First-principles data

crystal; space group; case; functional; remark; mean electron effective mass [electron masses]; expt.
defect chalcopyrite In2ZnSe4; -; -; rev-vdW-DF2; -; 0.09; -
rock-salt SrS; -; shear strain of +1.5% between the [001] and [110] directions; GGA-PBEsol; doubtful; 0.40; -
antifluorite Li2S; Fm-3m; -1.2% biaxial strain in the (111) plane; GGA-PBEsol; -; 0.39; -
Al2ScN3; I-4m2, No. 119; -; PW91; -; 0.47; -
anti-CdCl2-type Cs2O; R-3m, No. 166; at 4.5 GPa; mBJ; -; 0.55; -
ZnBeS2; P-4m2, No. 115; uniaxial strain ∥ [100]: -3.6%; r²SCAN; -; 0.40; -
layered CoLiO2; R-3m, No. 166; at 5 GPa; GGA-PBEsol; -; 1.56; -
SnSiO4; I-4, No. 82; uniaxial strain ∥ [001]: -1.2%; r²SCAN; -; 0.59; -
Mg2CaSb2; P-3m1, No. 164; (0001) biaxial strain, ε = -1%; WC; -; 0.30; -
tetragonal MoBaO4; -; at 3 GPa; GGA-PBEsol; -; 2.52; -
rock-salt NaBr; Fm-3m, No. 225; at 6 GPa; GGA-PBEsol; -; 0.29; -
rock-salt KF; -; -; r2SCAN+rVV10; -; 0.54; -
cubic ZnTe; -; -; revPBE+D3(BJ); -; 0.10; electron mass = 0.13 m_e
SnCs2Br4Cl2; I4/mmm, No. 139; -; GGA-PBEsol; -; 0.40; -
AlInP2; P-4m2, No. 115; lattice fixed to that of GaAlP2; GLLB-SC; -; 0.36; -
B1 BaS; -; under biaxial strain of +1% in the (001) plane, other dimensions fixed; GGA-PBEsol; doubtful; 0.43; -
wurtzite ZnO; P63mc, No. 186; -; GGA-PBEsol; -; 0.14; electron mass = 0.27 m_e (mean value)
NaN3; R-3m, No. 166; -; AM05; -; 1.51; -
3C-SiC; -; uniaxial strain ∥ [001]: -3%; GGA-PBE; doubtful: the result may have an error that comes from the set-up or the analysis; 0.30; unstrained SiC (zincblende, F-43m): electron mass = 0.31 m_e
Rb2Te; Fm-3m, No. 225; lattice fixed to that of Rb2Se; GGA-PBEsol; -; 0.29; -
calcite-type MgCO3; -; under biaxial strain of +1% in the (0001) plane, other dimensions fixed; PBE+D4; -; 1.13; -
alpha-GeTe; R3m; -2% biaxial strain in the (0001) plane; r²SCAN; -; 0.31; -
ScAgO2; P63/mmc, No. 194; -; GGA-PBEsol; -; 0.58; -
CdPbSe2; P-4m2; -; GGA-PBE; -; 0.31; -